Simulation summary

Within HSE, ZrCo₂Al (Pm-3m) is found to have a density of states within about 0.4 eV of the Fermi level of 0.387 states/eV per atom, a spin polarisation near the Fermi level of 5.82 % and a largest spin moment on one atom of 1.331 μB.
Within HSE, Ru₂Ge₃ (R-3c) is found to have a calculated band gap of 0.9 eV. Experiment gives Ru2Ge3 (tetragonal high-temperature phase, P-4c2) a band gap of 0.34 eV (high-temperature phase, gap derived from resistivity, resistivity vs temperature).
Within r²SCAN, ordered Tl₂Se₂.₅Te₀.₅ (I4/m) (1 GPa) is found to have a volume of 27 Å³/atom.
Within PET-OMat-S (machine-learned potential), Co5RuAl6 (Cmmm) (on the lattice of Rh5RuAl6) is found to have a shear modulus (Hill average) of 75.98 GPa, a Young's modulus (Hill average) of 184.8 GPa, a Poisson's ratio (Hill average) of 0.216, a longitudinal speed of sound in a polycrystal of 6.054 km/s, a transverse speed of sound in a polycrystal of 3.642 km/s and an elastic Debye temperature of 504.0 K.
Within rVV10, C₂N₂S (Cmce) is found to have a calculated smallest direct gap of 3.550 eV.
Cd₄SnTe₅ (R-3m) was studied in SevenNet-l3i5 (machine-learned potential), where its bulk modulus equals 46 GPa.
Ta₃RhFe₂Al₃ (P-62m) was studied in GGA-PBEsol, where its energy of formation equals -0.4 eV/atom.
Mg₂GeO₄ (Cmc2₁) (in the Mg₂SiO₄ lattice) was studied in revTPSS, where its mean electron mass equals 0.35 m_e.
C₁₂F₈N₄O₂ (C2/m) was studied in rVV10 (remark: without LO-TO splitting), where its top optical phonon equals 1649 cm-1.
Co₃Au₃In₂ (Pm) was studied in GGA-PBEsol, where its calculated band gap equals 0.0 eV.
SnTe₂ (Pa-3) was studied in GGA-PBEsol, where its volume equals 35 Å³/atom.
VTe₂ (R3m) was studied in rev-vdW-DF2, where its volume equals 25 Å³/atom. Measurements on VTe2 (C2/m) find a volume of 24.47 Å³/atom (diffraction).